DFT results

Within PBEsol, cubic BAs (+1.6% biaxial strain in the (111) plane) is found to have a V/N of 13.9 Å³/atom. Measurements on unstrained BAs (F-43m) find a volume of 13.63 Å³/atom (diffraction).

Within PET-OMat-S (machine-learned potential), InAl2PAs2 (space group I-4m2) (remark: doubtful) is found to have a Tr(κL)/3 at 300 K of 17.46 W m⁻¹ K⁻¹, a lattice thermal conductivity perpendicular to the c axis at 300 K of 20.41 W m⁻¹ K⁻¹ and an orientation-averaged phonon thermal conductivity at 300 K for isotopically pure material of 17.49 W m⁻¹ K⁻¹.

γ-MoC was studied in PBEsol, where its mean density of states in a window of roughly ±0.2 eV centred on EF equals 0.208 states/eV per atom, its mean Fermi velocity ⟨vF⟩ equals 5.781 10⁵ m/s, its orientationally averaged unscreened plasma frequency equals 4.294 eV, its Drude plasma frequency for light polarized in the basal plane equals 4.454 eV, its intraband plasma energy for polarisation parallel to the c axis equals 3.955 eV and its orientationally averaged ρλ figure of merit equals 16.10 10⁻¹⁶ Ω m².

Within PBEsol, AlSb (space group F-43m) (-3% uniaxial strain along [110]) is found to have a G_Hill of 29.12 GPa, a Young's modulus E in the Hill approximation of 74.75 GPa, an E_strained − E_unstrained of 6.842 meV/atom, a uniaxial stress (+ tensile, − compressive) of -2.475 GPa and a ν_VRH of 0.283. In the lab, unstrained AlSb (F-43m) shows a shear modulus of 31.9 GPa, a Young's modulus of 83 GPa (polycrystal, 298 K) and a Poisson's ratio of 0.268 (isotropic average of measured elastic constants).